First-principles data

Formula & Space group & Functional & Remark & ω_max(Γ) [cm-1] & measured \\
\hline
CsPbBiI6 & P312 & GGA-PBEsol & without LO-TO splitting & 123 & - \\
Al₂Co₂Si & #164 & MACE-MPA-0 (machine-learned potential) & without LO-TO splitting & 344 & - \\
Al₂In₄NSb₅ & #6 & MACE-MPA-0 (machine-learned potential) & without LO-TO splitting & 430 & - \\
BeZn3S2Se2 & Amm2 & r²SCAN & without LO-TO splitting & 481 & - \\
Zn₅S₂Se₂Te & #44 & Stillinger-Weber (force field) & without LO-TO splitting & 433 & - \\
In₃Ni₃Rh₃ScY₂ & #44 & GGA-PBEsol & without LO-TO splitting & 235 & - \\
wurtzite ZnTe & P63mc & r²SCAN & without LO-TO splitting & 177 & ZnTe (zinc blende, F-43m): highest zone-centre phonon = 177 cm⁻¹ (single crystal, 300 K, off-resonance Raman) \\
ZnNi₂Sb & #225 & BEEF-vdW & without LO-TO splitting & 164 & - \\